NbP (I41md): theory against experiment

Lattice constant a
- calculated, GGA-PBE: 3.343 Å
- calculated, DFT-LDA: 3.303 Å
- calculated, GGA-PBEsol: 3.319 Å
- calculated, r2SCAN meta-GGA: 3.336 Å
- lab: 3.332 Å

Highest zone-center phonon (calculated without LO-TO splitting)
- calculated, revPBE: 378 cm⁻¹
- calculated, GGA-PBE: 381.2 cm⁻¹
- calculated, r2SCAN meta-GGA: 389.1 cm⁻¹
- calculated, DFT-LDA: 396 cm⁻¹
- calculated, PET-OMAD-S+D3(BJ) (machine-learned potential): 401.5 cm⁻¹
- calculated, SevenNet-0 (machine-learned potential): 307.9 cm⁻¹
- calculated, GGA-PBEsol: 391 cm⁻¹
- calculated, PET-OMAD-S (machine-learned potential): 372.8 cm⁻¹
- calculated, RPBE: 378.8 cm⁻¹
- calculated, AM05: 391 cm⁻¹
- calculated, LAK: 381 cm⁻¹
- calculated, PET-MAD-S 1.6+D3(BJ) (machine-learned potential): 371.5 cm⁻¹
- calculated, WC: 391.8 cm⁻¹
- calculated, rSCAN: 389.9 cm⁻¹
- lab: 391 cm⁻¹ (single crystal, Raman at room temperature)
- lab: 389.2 cm⁻¹ (non-centrosymmetric body-centred tetragonal (NbAs type), single crystal, 300 K, polarized micro-Raman)

Band gap
- calculated, r2SCAN meta-GGA: 0.00 eV
- calculated, GGA-PBEsol: 0.00 eV
- calculated, GGA-PBE: 0.00 eV
- calculated, DFT-LDA: 0.00 eV
- calculated, r2SCANh: 0.00 eV
- calculated, r2SCAN+rVV10: 0.00 eV
- calculated, mBJ: 0.00 eV
- calculated, PBE0: 0.00 eV
- calculated, optB86b-vdW: 0.00 eV
- calculated, WC: 0.00 eV
- calculated, HSE06 hybrid DFT: 0.00 eV
- calculated, PBE+D3(BJ)-ATM: 0.00 eV
- calculated, HSE03: 0.00 eV
- calculated, vdW-DF2: 0.00 eV
- lab: 0 eV (a metal, no gap)

C44
- calculated, GGA-PBE: 100 GPa
- calculated, GGA-PBEsol: 109.8 GPa
- calculated, DFT-LDA: 103.3 GPa
- calculated, PBE+D3(BJ)-ATM: 99.3 GPa
- calculated, optB88-vdW: 90.28 GPa
- calculated, WC: 110.7 GPa
- calculated, MACE-MPA-0 (machine-learned potential): 97.8 GPa
- calculated, SevenNet-l3i5 (machine-learned potential): 100.1 GPa
- calculated, r2SCAN meta-GGA: 108.3 GPa
- calculated, CHGNet 0.3.0 (machine-learned potential): 39.21 GPa
- calculated, PET-MAD-S 1.6 (machine-learned potential): 98.09 GPa
- calculated, AM05: 105.7 GPa
- calculated, RPBE: 101.6 GPa
- calculated, PET-OMat-S (machine-learned potential): 110.1 GPa
- lab: 109 GPa (tetragonal non-centrosymmetric, single crystal, 77 K, ultrasound pulse-echo)

C11
- calculated, RPBE: 313.3 GPa
- calculated, DFT-LDA: 356.1 GPa
- calculated, GGA-PBE: 326.4 GPa
- calculated, PBE+D3(BJ)-ATM: 345.6 GPa
- calculated, rev-vdW-DF2: 329 GPa
- calculated, LAK: 326.4 GPa
- calculated, MACE-MPA-0+D3(BJ) (machine-learned potential): 443.2 GPa
- calculated, WC: 345.4 GPa
- calculated, r2SCAN meta-GGA: 342.5 GPa
- calculated, PET-OMat-S (machine-learned potential): 312.4 GPa
- calculated, GGA-PBEsol: 347.5 GPa
- calculated, PET-MAD-S 1.6 (machine-learned potential): 292.1 GPa
- calculated, MACE-MPA-0 (machine-learned potential): 365 GPa
- calculated, AM05: 349.5 GPa
- lab: 350 GPa (tetragonal non-centrosymmetric, single crystal, 77 K, ultrasound pulse-echo)

Bulk modulus
- calculated, DFT-LDA: 209.9 GPa
- calculated, r2SCAN+rVV10: 199 GPa
- calculated, PET-OMat-S (machine-learned potential): 180.2 GPa
- calculated, PET-MAD-S 1.6 (machine-learned potential): 168.9 GPa
- calculated, WC: 201.8 GPa
- calculated, MACE-MPA-0+D3(BJ) (machine-learned potential): 258.8 GPa
- calculated, PBE+D3(BJ)-ATM: 200.4 GPa
- calculated, CHGNet 0.3.0 (machine-learned potential): 159.5 GPa
- calculated, PET-OMAD-S (machine-learned potential): 176.8 GPa
- calculated, GGA-PBEsol: 203 GPa
- calculated, GGA-PBE: 188.3 GPa
- calculated, SevenNet-0 (machine-learned potential): 179.4 GPa
- calculated, optB88-vdW: 183.3 GPa
- calculated, r2SCAN meta-GGA: 195 GPa
- lab: 207 GPa (synchrotron XRD in a diamond anvil cell)